When VMnCo3Sn in P3m1 is calculated with phonons alone in PBEsol, with the spins held in order, at 300 K, the phonon-limited electrical resistivity at 300 K is 58.83 μΩ-cm and the phonon-limited electron MFP at 300 K is 6.6 nm.
When Rh2CoSn in I4/mmm is calculated with phonons alone in PBEsol, with the spins held in order, at 300 K, the phonon-limited electrical resistivity at 300 K is 9.98 μΩ-cm and the phonon-limited electron MFP at 300 K is 15.0 nm.
We ran phonons alone in PBEsol, with the spins held in order, at 300 K on Mn2BiSb in P-6m2 and found that its phonon-limited electrical resistivity at 300 K is 17.84 μΩ-cm and its phonon-limited electron MFP at 300 K is 8.4 nm.
We ran phonons alone in PBEsol, with the spins held in order, at 300 K on L10 FePt in P4/mmm and found that its phonon-limited electrical resistivity at 300 K is 3.91 μΩ-cm and its phonon-limited electron MFP at 300 K is 34.9 nm.
We ran phonons alone in PBEsol, with the spins held in order, at 300 K on Fe2MnSi in P4/mmm and found that its phonon-limited electrical resistivity at 300 K is 34.52 μΩ-cm and its phonon-limited electron MFP at 300 K is 3.6 nm.
When Heusler Co2VSi is calculated with phonons alone in PBEsol, with the spins held in order, at 300 K, the phonon-limited electrical resistivity at 300 K is 64.56 μΩ-cm and the phonon-limited electron MFP at 300 K is 1.9 nm.
When Co2FeGa in Fm-3m is calculated with phonons alone in PBEsol, with the spins held in order, at 300 K, the phonon-limited electrical resistivity at 300 K is 6.09 μΩ-cm and the phonon-limited electron MFP at 300 K is 22.1 nm. Measurements on it find a resistivity of 20 μΩ cm (polycrystal, 295 K, DC four-terminal).
We ran phonons alone in PBEsol, with the spins held in order, at 300 K on TiFe6Si in P4/mmm and found that its phonon-limited electrical resistivity at 300 K is 33.35 μΩ-cm and its phonon-limited electron MFP at 300 K is 5.4 nm.
We ran phonons alone in PBEsol, with the spins held in order, at 300 K on Rh2FeAl in Fm-3m and found that its phonon-limited electrical resistivity at 300 K is 6.46 μΩ-cm and its phonon-limited electron MFP at 300 K is 47.6 nm.